Task: estimate the LDA result for bcc tungsten.
Answer: volume 15.4 Å³ per atom
Experimentally, it has a volume of 15.85 Å³/atom (298 K, diffraction).

Q: What does SevenNet-0 (machine-learned potential) give for the (010) surface of VMnAlB2 (Amm2) (7.3 Å film)?
A: The γ_surf is 2.61 J/m².

Task: estimate the PBEsol result for In2Sc5N7 (C2/m).
Answer: calculated largest gap near EF 0.821 eV and calculated HOMO-LUMO gap 0.821 eV

Q: What does PBE give for the (010) facet of cryolite-type ScNa3Cl6 (film thickness 3.6 Å)?
A: The mean NN distance is 2.497 Å, the film thickness measured between the outermost atomic centers is 2.817 Å and the separation of the closest pair of atoms is 2.374 Å.

Task: estimate the PBE result for AlInS3 (R32).
Answer: Debye temperature from elastic constants 358.5 K

Q: What does PBE give for the (100) facet of InSc2N3 (C2/m) (film thickness 14.4 Å) (remark: doubtful: it includes the strain energy of another functional's geometry)?
A: The γ_surf is 1.95 J/m².

Q: What does HSE06@PBE give for the (110) facet of cubic aluminum arsenide (film thickness 4.1 Å)?
A: The calculated Eg is 2.66 eV.
In experiments on bulk AlAs (cubic, F-43m), the band gap is 2.16 eV (indirect).

Q: What does PBEsol give for ZnSnO3 (C2/m)?
A: The a-axis length is 12.21 Å, the cell parameter along the b axis is 3.225 Å, the unit-cell edge length c is 6.804 Å, the calculated density is 6.030 g/cm^3, the mean NN distance is 1.974 Å and the β angle of the conventional unit cell is 107.5 °.

Task: estimate the MACE-MPA-0 (machine-learned potential) result for Sn3In4Au4Sb (Pm).
Answer: aggregate shear-wave velocity VS 1.201 km/s and Debye temperature from elastic constants 137.2 K

Task: estimate the PBE result for BiTlNa6 (R-3m).
Answer: near-Fermi-level density of states (DOS, window half-width ≈ 0.4 eV) 0.377 states/eV per atom

Task: estimate the PBE result for an ultrathin sheet of Ga10InAlTe10Se2 (remark: doubtful).
Answer: electron affinity (EA) 3.90 eV

Q: What does r2SCAN give for a neutral vacant Hf site (Va_{Hf}) in Zr2HfCN2 (P3m1) (supercell size: 24 atoms)?
A: The near-Fermi-level density of states (DOS, window half-width ≈ 0.4 eV) is 0.177 states/eV per atom.

Task: estimate the r2SCAN result for the (110) facet of ordered CdS0.5Se0.5 (P4/mmm) (film thickness 11.0 Å).
Answer: electron affinity (EA) 4.85 eV

Q: What does PBEsol give for CaBa2F6 (P-3m1)?
A: The formation enthalpy is -3.91 eV atom⁻¹.

Task: estimate the PBEsol result for a neutral vacant Zr site (Va_{Zr}) in TiZrN (Cmmm) (24-atom cell, chemical potentials of the pure elements).
Answer: defect formation enthalpy ΔHf 4.21 eV

Task: estimate the PBE result for O-site Cl (Cl_{O}) (next to 3 Cd and 1 Zn) in ordered Cd0.5Zn0.5O (R3m) (1 in every 14 substituted).
Answer: substitution energy 1.15 eV

Q: What does PBE0@PBE give for a sheet of Si3H (with Br for the outermost H)?
A: The calculated lowest direct band-gap energy E_dir is 2.896 eV.

Q: What does PET-OMat-S (machine-learned potential) give for GaInNAs (P3m1) (remark: without LO-TO splitting)?
A: The highest optical phonon frequency at Γ is 507 cm⁻¹.

Task: estimate the PBEsol result for the (11-20) facet of PtRh (R-3m) (film thickness 6.8 Å).
Answer: mean NN distance 2.616 Å, film thickness measured between the outermost atomic centers 5.301 Å and separation of the closest pair of atoms 2.572 Å

Task: estimate the PBE+D4 result for GaLiAu (F-43m).
Answer: near-Fermi-level density of states (DOS, window half-width ≈ 0.4 eV) 0.420 states/eV per atom

Task: estimate the SevenNet-0 (machine-learned potential) result for yttrium niobate (YNbO4) (P2/c) (remark: without LO-TO splitting).
Answer: highest optical phonon frequency at Γ 762 cm⁻¹
In the lab, YNbO4 (M fergusonite (monoclinic), C2/c) shows a highest zone-centre phonon of 832 cm⁻¹ (Raman-active modes only, Raman spectroscopy).

Q: What does LDA give for the (11-20) surface of InAlSb2 (P3m1) (8.9 Å film) (remark: doubtful: it includes the strain energy of another functional's geometry)?
A: The γ_surf is 0.52 J/m².

Q: What does PBE give for the (100) facet of AlGa2As3 (Imm2) (film thickness 6.0 Å)?
A: The electron affinity (EA) is 4.81 eV.

Q: What does LDA give for an ultrathin sheet of ordered In0.5Ga0.5S (P63mc) (thickness of 3 layers)?
A: The calculated lowest direct band-gap energy E_dir is 0.980 eV.

Task: estimate the PBE result for the (11-20) facet of Ga3PAsSb (P3m1) (film thickness 8.2 Å).
Answer: γ_surf 0.46 J/m²

Q: What does MACE-MPA-0 (machine-learned potential) give for the (11-20) facet of MoNiP2 (P63/mmc) (film thickness 6.6 Å)?
A: The γ_surf is 1.67 J/m².

Task: estimate the PBEsol result for ordered SrZr0.5Ti0.5O3 (Fm-3m) (remark: doubtful: it includes the strain energy of another functional's geometry).
Answer: formation enthalpy -3.28 eV atom⁻¹

Q: What does LDA give for the (11-20) facet of Pb3Si5 (R3m) (film thickness 6.4 Å)?
A: The near-Fermi-level density of states (DOS, window half-width ≈ 0.2 eV) is 0.192 states/eV per atom.

Task: estimate the rev-vdW-DF2 result for the (11-20) facet of NbHfC2 (R-3m) (film thickness 6.4 Å).
Answer: near-Fermi-level density of states (DOS, window half-width ≈ 0.2 eV) 0.421 states/eV per atom

Q: What does PBE give for the (11-20) facet of AgNi (P-6m2) (film thickness 9.6 Å)?
A: The work function φ is 4.29 eV.

Q: What does PBEsol give for the (11-20) facet of ZnBeS2 (R3m) (film thickness 3.6 Å)?
A: The ionization energy is 6.54 eV.

Task: estimate the PBE result for the (110) facet of half-Heusler PtMgSb (film thickness 4.5 Å).
Answer: near-Fermi-level density of states (DOS, window half-width ≈ 0.2 eV) 0.619 states/eV per atom